Benchmark for hcp Ho (P63/mmc)

Lattice constant c: calculated: rev-vdW-DF2 5.52 Å; HSE06+D3 5.627 Å; r2SCAN+D4 5.704 Å; OFR2 5.533 Å; GGA-PBE 5.591 Å; MS2 5.505 Å; r2SCAN+D3 5.677 Å; HSEsol 5.671 Å; GGA-PBEsol 5.49 Å; r2SCANh 5.774 Å; r²SCAN 5.717 Å; DFT-LDA 5.408 Å; HSE 5.773 Å; vdW-DF-cx 5.494 Å | lab: 5.627 Å (hcp, 298 K); 5.618 Å (α, hP2, 298 K); 5.62 Å (293 K)
Shear modulus: calculated: vdW-DF3-opt2 27.1 GPa; revPBE 27.9 GPa; OFR2 30.2 GPa; DFT-LDA 28.1 GPa; r²SCAN 30.5 GPa; r2SCAN+D4 30.9 GPa; r2SCAN+rVV10 31.3 GPa; GGA-PBEsol 27.7 GPa; LAK 31.3 GPa; BEEF-vdW 28.4 GPa; GGA-PBE 28.2 GPa; PBE+D3 28.4 GPa; rev-vdW-DF2 27.1 GPa; revTPSS 29.4 GPa | lab: 26.3 GPa (hcp, 300 K); 26.7 GPa (hcp); 26.4 GPa (single crystal, Hill average of measured single-crystal constants)
C33: calculated: LAK 95.3 GPa; BLYP 80.4 GPa; vdW-DF-cx 92.6 GPa; OFR2 90.4 GPa; r2SCAN+D3 90.6 GPa; r2SCAN+rVV10 90.4 GPa; rVV10 90.6 GPa; revPBE 82.7 GPa; r2SCAN+D4 88.8 GPa; DFT-LDA 97.9 GPa; RPBE 81.3 GPa; GGA-PBE 86.5 GPa; r²SCAN 87.7 GPa; GGA-PBEsol 91.3 GPa | lab: 79.6 GPa (single crystal)
Poisson's ratio: calculated: AM05 0.231; DFT-LDA 0.253; GGA-PBEsol 0.237; GGA-PBE 0.229; r2SCAN+D4 0.213; BEEF-vdW 0.238; rVV10 0.244; r²SCAN 0.214; LAK 0.221; rev-vdW-DF2 0.244; revPBE 0.223; BLYP 0.244; r2SCAN+rVV10 0.213; OFR2 0.226 | lab: 0.255 (hcp); 0.237 (hcp); 0.231 (298 K); 0.24 (polycrystal, 300 K)
C13: calculated: revPBE 20.6 GPa; BEEF-vdW 25 GPa; r2SCAN+D3 16.9 GPa; DFT-LDA 28.7 GPa; revPBE+D3 23.8 GPa; GGA-PBEsol 27.3 GPa; RPBE 19.9 GPa; OFR2 22.9 GPa; vdW-DF-cx 27.6 GPa; GGA-PBE 23 GPa; BLYP 25.1 GPa; r2SCAN+rVV10 17 GPa; r²SCAN 16.9 GPa; LAK 17.3 GPa | lab: 21 GPa (hexagonal, single crystal, 298 K); 20.6 GPa (hcp, single crystal, 300 K); 21.5 GPa (hcp, 300 K)
C44: calculated: optB88-vdW 26.4 GPa; GGA-PBE 27.3 GPa; DFT-LDA 25.5 GPa; rVV10 26.9 GPa; AM05 27.9 GPa; optB86b-vdW 27.2 GPa; MS2 28.8 GPa; revPBE+D3 28.6 GPa; vdW-DF3-opt2 26.9 GPa; OFR2 28.8 GPa; vdW-DF-cx 27.5 GPa; r2SCAN+rVV10 29.9 GPa; GGA-PBEsol 27.5 GPa; r²SCAN 29.3 GPa | lab: 26.1 GPa (hcp, 300 K); 25.9 GPa (single crystal); 25.92 GPa (α, hcp, single crystal, 300 K, adiabatic); 25.7 GPa (hcp, single crystal, 300 K)
Lattice constant a: calculated: rev-vdW-DF2 3.548 Å; MS2 3.549 Å; BLYP 3.637 Å; GGA-PBEsol 3.53 Å; vdW-DF2 3.642 Å; DFT-LDA 3.454 Å; r2SCANh 3.58 Å; optB88-vdW 3.556 Å; revPBE+D3 3.548 Å; GGA-PBE 3.602 Å; HSE 3.599 Å; BEEF-vdW 3.592 Å; r²SCAN 3.575 Å; vdW-DF-cx 3.531 Å | lab: 3.577 Å (hexagonal); 3.578 Å (hcp, 297 K)
Volume: calculated: r2SCAN0 32.42 Å³/atom; GGA-PBEsol 29.62 Å³/atom; OFR2 30.58 Å³/atom; HSE 32.39 Å³/atom; revTPSS 30.06 Å³/atom; HSEsol 31.02 Å³/atom; rev-vdW-DF2 30.08 Å³/atom; GGA-PBE 31.42 Å³/atom; r2SCAN+rVV10 31.07 Å³/atom; DFT-LDA 27.93 Å³/atom; PBE+D3 30.07 Å³/atom; B3LYP 32.42 Å³/atom; vdW-DF3-opt2 29.86 Å³/atom; revPBE+D3 30.06 Å³/atom | lab: 31.12 Å³/atom (diffraction)
C12: calculated: revPBE 23.4 GPa; BLYP 21.5 GPa; GGA-PBEsol 20.6 GPa; DFT-LDA 25 GPa; GGA-PBE 23.7 GPa; AM05 20.5 GPa; rVV10 24.4 GPa; r2SCAN+D3 30.3 GPa; r²SCAN 29.7 GPa; vdW-DF2 24 GPa; LAK 33.2 GPa; RPBE 23.3 GPa; MS2 21.2 GPa; vdW-DF3-opt2 21.9 GPa | lab: 25.6 GPa (single crystal); 24.8 GPa (hcp, single crystal, 300 K); 26.1 GPa (hcp, 300 K); 26 GPa (α, hcp, single crystal, 300 K, adiabatic)
Bulk modulus: calculated: revTPSS 44.1 GPa; PBE+D3 43.3 GPa; rev-vdW-DF2 43.9 GPa; vdW-DF2 42.8 GPa; AM05 43 GPa; r²SCAN 43.2 GPa; optB86b-vdW 44.1 GPa; BEEF-vdW 44.7 GPa; r2SCAN+rVV10 44.1 GPa; GGA-PBEsol 43.5 GPa; GGA-PBE 42.8 GPa; DFT-LDA 47.6 GPa; r2SCAN0 46.4 GPa; PBEsol, Reuss's bound at 300 K, on the crystal relaxed again in that 43.4 GPa | lab: 39.7 GPa (298 K); 40.2 GPa (hexagonal); 40.8 GPa; 40 GPa (293 K, adiabatic)